- FeRh2Pt (I-4m2): DFT (r2SCAN) magnetization M 1.07 μ_B/atom
- MgCdSeTe (Cc), (010) surface, 13.2 Å film: r²SCAN+D3(BJ)-ATM E_vac − E_CBM 3.66 eV
- Ti2W2CN (I-4m2), (100) face, 8.4 Å film: optPBE-vdW density of states N(E) averaged over approximately E_F ± 0.2 eV 0.785 states/eV per atom
- Ti3Ru4Al (I4/mmm): r²SCAN+D3(BJ)-ATM atomic volume 14.0 Å3/atom
- Y8PTe4Se3 (R-3m), neutral He interstitial, 32-atom cell, from the pure elements: DFT (r2SCAN) E_f 1.65 eV
- mazorite (Ba3P2O8), Sc on the Ba site (ScBa) (6-fold site), 8.33% Sc: hybrid DFT (HSE06) (remark: doubtful: the cells may differ in a second way, such as a distortion that only some of them made, so their differences needn't come from the stated change) calculated largest E_g near the Fermi energy 4.502 eV, calculated E_LUMO − E_HOMO 2.357 eV, maximum spin magnetic moment on a single atom 0.748 μB
- GaTaO4 (Pbcn), (010) face, 11.6 Å film: hybrid DFT (HSE06) calculated E_gap 4.83 eV; vs experiment: bulk GaTaO4 (P2/c): band gap = 4.61 eV (powder, diffuse reflectance)
- Ge4Bi3InTe10 (Pm): rMS-RPBEl density of states N(E) averaged over approximately E_F ± 0.4 eV 0.232 states/eV per atom
- LaNiBi (F-43m), neutral Bi vacancy, 24-atom cell, from the pure elements: DFT (r2SCAN) E_f 3.57 eV
- Zr10Ga3Bi3 (P-62m), neutral missing Zr atom (VZr) (next to 2 Bi, 3 Ga and 10 Zr), 32-atom cell, from the pure elements: DFT (r2SCAN) E_f 3.05 eV
- YIr2O6 (P-31m): DFT-PBEsol (remark: not the ground state) density of states N(E) averaged over approximately E_F ± 0.2 eV 0.512 states/eV per atom, spin polarization around the Fermi energy 7.73 %, G_H 49.78 GPa, polycrystalline Young's modulus (Hill) 135.5 GPa, C11 250.2 GPa, C12 170.8 GPa
- CaAuAl (P4/nmm), (100) surface, 19.3 Å film: hybrid DFT (HSE06) (remark: doubtful: it includes the strain energy of another functional's geometry) surface energy σ 0.94 J/m^2